{"compound": "NiSSb", "space_group": "P213, No. 198", "method": "r2SCAN", "atomic volume [Å³ per atom]": 17.4, "expt.": "volume = 16.95 Å³/atom (diffraction)"}
{"compound": "AsCaCs", "space_group": "P4/nmm, No. 129", "method": "r²SCAN+rVV10", "formation energy from the elements [eV/atom]": -1.08}